Simulation summary

| compound | symmetry | method | theoretical band gap [eV] | experiment |
|---|---|---|---|---|
| clinopyroxene CaGe2MgO6 | - | DD-r2SCANH with spin-orbit coupling | 6.93 | - |
| CuBe2BS4 | P-421m | HSE06 | 3.43 | - |
| Cl2OSi2 | C2/m, no. 12 | HSE06 | 1.75 | - |
| Na3Li4Zn3Cl13 | P63 | HSE06 | 5.92 | - |
| Ba3TlN | Pnma | r²SCAN | 0.00 | - |
| La3AcO4F4 | R3m | HSE06 | 5.72 | - |
| lithium metaborate | Pna2_1, no. 33 | HSE06 | 10.04 | LiBO2 (P21/c): optical gap 7.56 eV (vacuum-UV transmission cutoff) |
| NbVO2(PO4)2 | P4/n | DD-r2SCANH with spin-orbit coupling | 4.30 | - |
| sodium indate | R-3m, no. 166 | r2SCAN+rVV10 | 2.70 | band gap 3.9 eV (powder) |
| sodium cyanate | R3m, no. 160 | r²SCAN | 4.96 | - |
| zirconium(IV) bromide | P2_1/c, no. 14 | HSE06 | 2.54 | - |
| PbCl2 | Fm-3m | HSE06 | 4.36 | PbCl2 (Pnma): band gap 4.86 eV (probably a direct gap, at an unstated temperature, from optical spectra, on microcrystals embedded in NaCl) |
| chalcopyrite AlAs2Ga | - | HSE06 | 2.02 | - |
| AuPd2Se3Te3 | P31m, no. 157 | r2SCAN+rVV10 | 0.00 | - |
| Cu2In2S6Si | Cc, no. 9 | HSE06 | 1.80 | - |
| TlF | Cmcm | HSE06 | 3.20 | - |